Simulation summary

Within PET-OMAD-S (machine-learned potential), Al$_2$Si$_2$AsP (Cm, no. 8) is found to have a shear modulus (Hill average) of 41.80 GPa, a Young's modulus (Hill average) of 106.4 GPa, a highest zone-centre vibration of the computed cell of 470.3 cm⁻¹, an energy of mixing from AlSiP and AlSiAs in the P3m1 structure of 0.534 meV/atom, a Poisson's ratio (Hill average) of 0.273 and a Vickers hardness (empirical estimate) of 6.312 GPa.
Within DFT (r2SCAN), SnCdBeSiP$_4$ (I-4, no. 82) is found to have a volume of 20.7 Å³ per atom.
Ni$_4$Fe (Immm, no. 71) ((100) biaxial strain, ε$_∥$ = +3%, ε$_⊥$ = 0) was studied in AM05, where its net moment equals 1.05 μB per atom. When unstrained Fe0.2Ni0.8 (alloy, Fm-3m) is measured, the saturation moment per atom is 1.04 μB.
Within vdW-DF3-opt1, InBa$_2$O$_3$F (P4/nmm, no. 129) is found to have a volume of 17.2 Å³ per atom.
tetradymite-type Bi$_2$Te$_2$Se was studied in r2SCAN+D3(BJ)-ATM, where its calculated band gap equals 0.57 eV. In the lab, it shows a band gap of 0.26 eV (tetradymite, rhombohedral, powder, 300 K, diffuse reflectance FT-IR).
Within hybrid DFT (HSE06), zincblende BeSe ((001)-plane biaxial strain: -0.5%) is found to have a calculated smallest direct gap of 5.431 eV. Experiment gives unstrained BeSe (zincblende, F-43m) a smallest direct gap of 5.5 eV (direct gap at zone centre).
InScSSe (R3m, no. 160) was studied in PET-OMat-S (machine-learned potential), where its elastic constant C44 equals 12.06 GPa, its Poisson's ratio (Hill average) equals 0.271, its longitudinal speed of sound in a polycrystal equals 3.604 km/s, its transverse speed of sound in a polycrystal equals 2.019 km/s and its elastic Debye temperature equals 230.3 K.
MgMoN2 (P63/mmc) (+2.4% biaxial strain in the (11-20) plane) was studied in SCAN, where its calculated smallest direct gap equals 1.673 eV.
B-Ta$_2$O$_5$ was studied in DFT (PBEsol), where its static permittivity equals 32.5. When Ta2O5 (amorphous) is measured, the static permittivity is 23.
Within DFT (r2SCAN), TaSi (I4$_1$/amd, no. 141) is found to have an energy of formation of -0.17 eV per atom.
Within Stillinger-Weber (force field), Hg$_2$SeTe (R3m, no. 160) ((11-20)-plane biaxial strain: +1.5%) is found to have an energy relative to the unstrained cell of 2.985 meV/atom and a mean in-plane stress, positive in tension of 1.024 GPa.
Within DFT (PBEsol), AlGa$_2$N$_3$ (P3m1, no. 156) (uniaxial strain ∥ [0001]: +1%) is found to have a volume of 11.2 Å³ per atom.
Within r2SCAN+D3(BJ), Hf3S2SeTe3 (R3) (-3% biaxial strain in the (0001) plane, other dimensions held) (remark: without LO-TO splitting) is found to have a top optical phonon of 298 cm⁻¹.
Within DFT (PBEsol), CuBaF3 (Pm-3m) is found to have a density of states within about 0.2 eV of the Fermi level of 0.234 states/eV per atom, a shear modulus (Hill average) of 4.80 GPa, a Young's modulus (Hill average) of 14.12 GPa, an elastic constant C11 of 103.8 GPa, an elastic constant C12 of 64.82 GPa and an elastic constant C44 of 0.81 GPa.
Within hybrid DFT (HSE06), SnPb$_5$S$_5$Te (P3m1, no. 156) (remark: doubtful: it includes the strain energy of another functional's geometry) is found to have an energy of formation of -0.45 eV per atom.
Within hybrid DFT (HSE06), InCu$_6$Li (P-6m2, no. 187) is found to have a density of states within about 0.2 eV of the Fermi level of 0.175 states/eV per atom.